Calculated properties

| Compound | Space group | Case | Theory | Result | experiment |
|---|---|---|---|---|---|
| MnGa2WO8 | Cmmm | at 300 K | r²SCAN+U | κ_lat (a axis) 8.9 W/mK; LTC along the b-axis 5.4 W/mK; κL,c 9.7 W/mK | - |
| barium tetragermanate | P321, #150 | at 600 K | DFT-r2SCAN | κ_lat (a axis) 1.4 W/mK; LTC along the b-axis 1.4 W/mK; κL,c 3.2 W/mK | - |
| CuMnO3 | P-1, #2 | at 600 K | r²SCAN+U | κ_lat (a axis) 7.4 W/mK; LTC along the b-axis 7.2 W/mK; κL,c 6.7 W/mK | - |
| AgAlO2 | P63/mmc | at 600 K | DFT-r2SCAN | κ_lat (a axis) 19 W/mK; LTC along the b-axis 19 W/mK; κL,c 16 W/mK | - |
| Mg6MnVO8 | P4/mmm, #123 | at 600 K | r²SCAN+U | κ_lat (a axis) 13 W/mK; LTC along the b-axis 13 W/mK; κL,c 11 W/mK | - |
| NaInGe2O6 | C2/c | at 300 K | DFT-r2SCAN | κ_lat (a axis) 2.9 W/mK; LTC along the b-axis 2.8 W/mK; κL,c 4.7 W/mK | - |
| AgCrZrS4 | Imma | at 300 K | DFT-r2SCAN | κ_lat (a axis) 2.5 W/mK; LTC along the b-axis 2.6 W/mK; κL,c 1.6 W/mK | - |
| CuPtF6 | P-1, #2 | at 300 K | DFT-r2SCAN | κ_lat (a axis) 3.1 W/mK; LTC along the b-axis 3.0 W/mK; κL,c 3.2 W/mK | - |
| quartz-type germania | - | at 300 K | DFT-r2SCAN | κ_lat (a axis) 5.2 W/mK; LTC along the b-axis 5.2 W/mK; κL,c 11 W/mK | GeO2 (P42/mnm): thermal conductivity 52.9 W/(m K) (film, 1100 nm, along c, 300 K, time-domain thermoreflectance) |
| Sr2CuO2F2 | I4/mmm, #139 | at 600 K | DFT-r2SCAN | κph 3.5 W/mK; lattice thermal conductivity without isotope scattering 3.5 W/mK; lattice thermal conductivity at a crystallite size of 100 nm 2.8 W/mK; phononic thermal diffusivity 1.3 mm²/s; volumetric heat capacity at constant volume 2.80 MJ/(m³ K); heat-capacity-weighted phonon–phonon linewidth in per cent of frequency 5.6 | - |
| Sm4N2S3 | C2/m, #12 | at 600 K | DFT-r2SCAN | κph 3.4 W/mK; lattice thermal conductivity without isotope scattering 3.5 W/mK; lattice thermal conductivity at a crystallite size of 100 nm 2.5 W/mK; phononic thermal diffusivity 2.0 mm²/s; volumetric heat capacity at constant volume 1.75 MJ/(m³ K); heat-capacity-weighted phonon–phonon linewidth in per cent of frequency 2.5 | - |
| HgZnSeS | R3m, #160 | at 300 K | r²SCAN+rVV10 | κph 1.7 W/mK; lattice thermal conductivity without isotope scattering 1.7 W/mK; lattice thermal conductivity at a crystallite size of 100 nm 1.4 W/mK; phononic thermal diffusivity 1.0 mm²/s; volumetric heat capacity at constant volume 1.63 MJ/(m³ K); heat-capacity-weighted phonon–phonon linewidth in per cent of frequency 5.2 | - |
| MgHgSe2 | P1, #1 | at 300 K | r²SCAN+rVV10 | κ_lat (a axis) 1.1 W/mK; LTC along the b-axis 0.48 W/mK; κL,c 0.55 W/mK | - |
| CsYbS2 | P63/mmc, #194 | at 600 K | r²SCAN+rVV10 | κph 2.2 W/mK; lattice thermal conductivity without isotope scattering 2.2 W/mK; lattice thermal conductivity at a crystallite size of 100 nm 1.8 W/mK; phononic thermal diffusivity 1.5 mm²/s; volumetric heat capacity at constant volume 1.47 MJ/(m³ K); heat-capacity-weighted phonon–phonon linewidth in per cent of frequency 2.3 | - |
| inverse spinel magnesium indium oxide | Imma, #74 | at 300 K | DFT-r2SCAN | κ_lat (a axis) 19 W/mK; LTC along the b-axis 22 W/mK; κL,c 18 W/mK | - |
| Ca5Sn2P6 | Pbam, #55 | at 600 K | DFT-r2SCAN | κph 1.2 W/mK; lattice thermal conductivity without isotope scattering 1.2 W/mK; lattice thermal conductivity at a crystallite size of 100 nm 1.1 W/mK; phononic thermal diffusivity 0.70 mm²/s; volumetric heat capacity at constant volume 1.70 MJ/(m³ K); heat-capacity-weighted phonon–phonon linewidth in per cent of frequency 4.9 | - |